First-principles data

With DFT-r2SCAN, we obtain for ordered Ta0.75Nb0.25AsS [Pm] a crystal density of 8.208 g cm⁻³, a mean NN distance of 2.489 angstrom, a unit-cell edge length a of 6.520 angstrom, a unit cell dimension b of 4.974 angstrom, a unit-cell parameter c of 6.636 angstrom and an interaxial angle β in the conventional cell of 90.20 deg. Calculations on wolframite-type NiMoO4 (ε_biax = +1% in the (010) plane) with r²SCAN+rVV10 (remark: not the ground state) yield a net magnetization of 0.33 μB/atom. With MACE-MPA-0 (machine-learned potential), we obtain for enargite (Cu3AsS4) a lowest zone-center optical phonon frequency (negative if imaginary) of 57.40 cm-1. With DFT-r2SCAN, we obtain for ScCuNiSn [F-43m] (using the ScPtNiSn cell parameters) a net magnetization of 0.00 μB/atom. With TM, we obtain for Sr5CaAs4P2 [Amm2] a mean atomic volume of 28.8 A^3/atom. Calculations on CdSn4S5 [I4] with SevenNet-l3i5 (machine-learned potential) yield a lowest zone-center optical phonon frequency (negative if imaginary) of 37.95 cm-1. With HSEsol, we obtain for CrAu5 [Cmmm] (ε_biax = -1.5% in the (001) plane) a mean atomic volume of 16.6 A^3/atom. With DFT-r2SCAN, we obtain for Ti3Mo3SnGe [R3] a mean density of states in a window of roughly ±0.2 eV centred on E_F of 0.999 states/eV per atom. As measured, BaSnO3 (cubic) has a band gap of 2.95 eV (single crystal, indirect, undoped, optical absorption). Calculations on BaSnO3 [Imma] with DFT-HSE06 yield a calculated bandgap energy of 2.60 eV. Calculations on CaNi4GeP2 [P4/mmm] with DFT-r2SCAN yield a mean atomic volume of 13.7 A^3/atom. In the lab, unstrained V2O5 (orthorhombic alpha-V2O5, Pmmn) shows an optical gap of 2.47 eV (powder, UV-Vis absorption). Calculations on beta-V2O5 [P21/m] (+1.2% uniaxial strain along [100]) with TPSS yield a calculated bandgap energy of 1.56 eV. With DFT-PBEsol, we obtain for CuInGeS4 [I-4] a ΔH_f of -0.46 eV atom⁻¹. Calculations on Ba2TlTaO6 [Fm-3m] with DFT-PBEsol yield a lowest zone-center optical phonon frequency (negative if imaginary) of -115.1 cm-1. With MACE-MPA-0+D3(BJ) (machine-learned potential), we obtain for CsLiSeO4 [F-43m] a mean atomic volume of 19.6 A^3/atom. Calculations on HfZrTiSe6 [P312] with DFT (LDA) yield a ΔH_f of -1.27 eV atom⁻¹. Calculations on NaScSeTe [I212121] with rev-vdW-DF2 (remark: doubtful: it includes the strain energy of another functional's geometry) yield a ΔH_f of -1.18 eV atom⁻¹. Calculations on Ba2PtO4 [Cmmm] with evGW0@r²SCAN yield a calculated bandgap energy of 2.01 eV. With PET-OMat-S (machine-learned potential), we obtain for pyrite-type ZnO2 (ε_biax = +3% in the (001) plane) a mean atomic volume of 10.5 A^3/atom. Calculations on Hg4S3Te [R3m] with DFT-HSE06 yield a mean atomic volume of 28.2 A^3/atom. Calculations on ZnPtSb [F-43m] with DFT-HSE06 yield a K_0 of 120 GPa. Calculations on NH4At [Imm2] (ε_biax = +1% in the (001) plane) with PET-MAD-S 1.6 (machine-learned potential) yield a strain energy E_s of 0.191 meV/atom and a mean in-plane stress σ_∥ (positive = tensile) of 0.166 GPa. With DFT-PBEsol, we obtain for ordered AlP0.2Sb0.8 [Imm2] a CBM effective mass of 0.40 m_0. Calculations on ordered CdSe0.5Te0.5 [P3m1] with Stillinger-Weber (force field) yield a mean atomic volume of 30.7 A^3/atom. With r²SCAN+rVV10, we obtain for Sc2Se2Te [R3m] a ΔH_f of -1.74 eV atom⁻¹.